In experiments on BiOI (P4/nmm), a = 3.996 Å (powder). When tetragonal bismuthyl iodide is calculated with GGA-PBEsol, the lattice parameter along the a axis is 3.978 Å and the unit cell dimension c is 9.312 Å.
We ran LAK on spinel cadmium chromium selenide (space group Fd-3m) and found that its G (polycrystalline average) is 28.2 GPa, its E_iso is 74.3 GPa, its Poisson coefficient ν in the isotropic approximation is 0.318, its stiffness matrix element C11 is 91.7 GPa, its stiffness matrix element C12 is 56.0 GPa and its stiffness matrix element C13 is 56.0 GPa.
In the lab, MnFe2O4 (Fd-3m) shows a bulk modulus of 185 GPa (spinel). We ran B3LYP on jacobsite (Mn ferrite) and found that its bulk modulus K is 164 GPa.
Experimentally, As2O5 (P212121) has a formation enthalpy of -924.9 kJ/mol. We ran r²SCAN+rVV10 on orthorhombic diarsenic pentoxide and found that its E_form is -1.26 eV/atom.
When Bi2Ge3O9 (space group P63/m) is calculated with BEEF-vdW, the G (polycrystalline average) is 28.6 GPa, the E_iso is 67.7 GPa, the Poisson coefficient ν in the isotropic approximation is 0.184, the stiffness matrix element C11 is 83.9 GPa, the stiffness matrix element C12 is 8.1 GPa and the stiffness matrix element C13 is 19.6 GPa.
As measured, GaF3 (R-3c) has a formation enthalpy of -1163 kJ/mol (298 K). We ran r²SCAN on rhombohedral gallium trifluoride (space group R-3c) and found that its E_form is -2.88 eV/atom.
We ran r²SCANh on clinopyroxene LiCrGe₂O₆ (space group P2₁/c) and found that its stiffness matrix element C33 is 182 GPa, its stiffness matrix element C44 is 66.5 GPa and its stiffness matrix element C66 is 76.0 GPa.
In the lab, CdCO3 (R-3c) shows a formation enthalpy of -750.6 kJ/mol (otavite, 298 K). We ran MS2 on otavite (cadmium carbonate) and found that its E_form is -1.34 eV/atom.